Cu2Ga2Te3S (C2) by DFT-HSE06 -> volume 25.2 Å³/atom
tetragonal ZrTiPd (#129), (001) biaxial strain, ε = +0.8% by MACE-MPA-0 (machine-learned potential) -> volume 18.2 Å³/atom
tetragonal YScIn2N4 (#123), (001) biaxial strain, ε = +3.6% by revM11 (remark: doubtful) -> calculated smallest direct gap 5.651 eV
rock-salt ZnO (Fm-3m), +0.75% uniaxial strain along [001] by DFT-PBEsol -> calculated band gap 0.77 eV [expt.: unstrained ZnO (P63mc): band gap = 3.4 eV]
cubic Cu6In2N (#225) by PET-OMAD-S (machine-learned potential) (remark: without LO-TO splitting) -> highest zone-center phonon 398 cm-1
monoclinic KAg2SbSe3S (#8) by r²SCANh -> calculated band gap 1.23 eV
La3LuS4F4 (Imm2) by DFT-HSE06 (remark: doubtful: it includes the strain energy of another functional's geometry) -> energy of mixing from LaSF and LuSF in the P63/mmc structure 19.70 meV/atom
tetragonal Pt2SSe (#115), -3% [110] uniaxial strain, lateral dimensions fixed by SG4 (remark: without LO-TO splitting) -> highest zone-center phonon 453 cm-1
orthorhombic Nb (#70), under biaxial strain of +1.5% in the (010) plane, other dimensions fixed by EAM (force field) (remark: without LO-TO splitting) -> highest zone-center phonon 174 cm-1
PtGe2 (Pnnm) by r²SCAN+rVV10 -> density of states within about 0.2 eV of the Fermi level 0.349 states/eV per atom
TaTiN2 (P31m) by DFT-HSE06 -> density of states within about 0.4 eV of the Fermi level 0.273 states/eV per atom
Ti2InAlC (P4/mmm) by rMS-RPBEl -> formation energy -0.37 eV/atom
tetragonal LuLi2GaS4 (#82) by r²SCAN+D4 (remark: without LO-TO splitting) -> highest zone-center phonon 370 cm-1
SnPb3CGe3 (P3m1) by sX-LDA -> density of states within about 0.2 eV of the Fermi level 0.196 states/eV per atom
tetragonal WPd3In2 (#123) by DFT-PBEsol -> formation energy -0.23 eV/atom
trigonal ZrMoGeS6 (#156) by r²SCAN+rVV10 -> lowest optical phonon at the zone centre (negative if imaginary) 28.85 cm⁻¹
Au3NbSeTe3 (R3m) by evGW0@PBEsol -> calculated smallest direct gap 1.759 eV
tetragonal LaCdSi (#109) by DFT-PBEsol -> formation energy -0.51 eV/atom
monoclinic ZrTiTa4Mo6 (#12) by DFT-PBEsol -> bulk modulus 219 GPa
tetragonal Au2PtIn (#139) by DFT-PBEsol -> resistivity at 300 K 11.8 μΩ cm
tetragonal MgIrGa (#107), (001) biaxial strain, ε = -1% by DFT-HSE06 -> density of states within about 0.2 eV of the Fermi level 0.192 states/eV per atom, mean Fermi velocity 3.082 10⁵ m/s, energy relative to the unstrained cell 2.315 meV/atom, mean in-plane stress, positive in tension -2.522 GPa
NbNiCu2 (P4mm) by DFT-PBEsol -> elastic constant C13 173.2 GPa, elastic constant C33 206.5 GPa, elastic constant C44 121.3 GPa, Poisson's ratio (Hill average) 0.364, longitudinal speed of sound in a polycrystal 5.325 km/s, transverse speed of sound in a polycrystal 2.463 km/s
VCo2Zn (P4/mmm) by DFT-r2SCAN -> density 8.479 g/cm³, mean distance to the nearest neighbour 2.441 Å, lattice constant a 2.888 Å, lattice constant c 5.501 Å, mean distance from the Co site to its 12 nearest neighbours 2.580 Å
Y2Ni4SnSi3 (Amm2) by PET-OMat-S (machine-learned potential) -> volume 16.1 Å³/atom